Computed values

Calculations on In$_{2}$Al$_{3}$As$_{2}$Sb$_{3}$ (space group R3m) with SevenNet-0 (machine-learned potential) yield an enthalpy of formation of -0.21 eV/atom.

With PBEsol, we obtain for Ti$_{3}$Ge (space group I4/mmm) an enthalpy of formation of -0.45 eV/atom.

With r2SCAN, we obtain for In2NSb (space group P3m1) a mass per unit volume of 6.641 g cm⁻³, a ⟨d$_{NN}$⟩ of 2.445 Å, an a-axis length of 3.428 Å, a cell length c of 26.93 Å and a mean distance d$_{avg}$ of the 4 nearest atoms from the Sb site of 3.273 Å.

Calculations on Ta$_{5}$V (space group Cmmm) ((010) biaxial strain, ε = +0.75%) with HSE06 yield an average volume per atom of 17.5 Å3/atom.

With PBEsol, we obtain for AgInSe$_{2}$ (space group R$\bar{3}$m) ((11$\bar{2}$0) biaxial strain, ε = -1.5%) an electronic density of states near the Fermi level (within about 0.2 eV) of 0.359 states/eV per atom, a mean magnitude of the group velocity on the Fermi surface of 4.803 10⁵ m/s, a ΔE vs. the undeformed cell of 3.222 meV per atom and a direction-averaged in-plane stress σ$_{ip}$ (positive for tension) of -1.688 GPa.

With r2SCAN, we obtain for Ta$_{8}$Al (space group I4/mmm) ((001) biaxial strain, ε = +1%) a strain component in the direction normal to (001) of -1.324 %.

Calculations on Zn$_{6}$S$_{3}$Se$_{2}$Te (space group P$\bar{4}$m2) with HSE06 yield a calculated E$_{g}$^dir of 2.123 eV.

Calculations on KSr$_{2}$Ca$_{3}$ (space group P4/mmm) with PET-MAD-S 1.6 (machine-learned potential) yield a C$_{44}$ of 9.55 GPa, a Poisson's ratio ν$_{H}$ in the Hill approximation of 0.232, a longitudinal acoustic velocity (polycrystalline average) of 3.321 km/s, a v$_{t}$ (polycrystal) of 1.962 km/s and a Debye temperature from elastic constants of 174.5 K.

Calculations on CaAu$_{2}$Ga$_{3}$ (space group P6/mmm) with r²SCAN+SOC yield an electronic density of states near the Fermi level (within about 0.2 eV) of 0.280 states/eV per atom.

Calculations on Co2FeSi (space group Fm-3m) (+2.25% biaxial strain in the (001) plane) with PBEsol yield a net magnetic moment μ of 1.30 μB/atom. Experimentally, unstrained Co2FeSi (L2_1 Heusler, Fm-3m) has a saturation moment per atom of 1.492 μB (5 K, SQUID magnetometry).

With PET-OMat-S (machine-learned potential), we obtain for PtCu$_{5}$ (space group P$\bar{6}$2m) an average volume per atom of 12.6 Å3/atom.

Calculations on W2SO5 (space group P4mm) with LDA (remark: doubtful: it includes the strain energy of another functional's geometry) yield an enthalpy of formation of -2.03 eV/atom.

Calculations on zinc-blende AlN (under +3.38% shear between [110] and [001]) with GW (G0W0 from r²SCAN) yield a calculated E$_{gap}$ of 4.86 eV. In experiments on unstrained AlN (zincblende, F-43m), the band gap is 5.4 eV (indirect).

Calculations on wurtzite BeO (space group P6$_{3}$mc) ((10$\bar{1}$0) biaxial strain, ε = -1%) with PET-OMAD-S+D3(BJ) (machine-learned potential) yield a ΔE vs. the undeformed cell of 2.106 meV per atom and a direction-averaged in-plane stress σ$_{ip}$ (positive for tension) of -5.112 GPa.

With PBEsol, we obtain for BaGa3In (space group I4mm) an enthalpy of formation of -0.44 eV/atom.

With optB88-vdW, we obtain for Sn$_{3}$GeSi$_{6}$ (space group R3m) an enthalpy of formation of 0.16 eV/atom.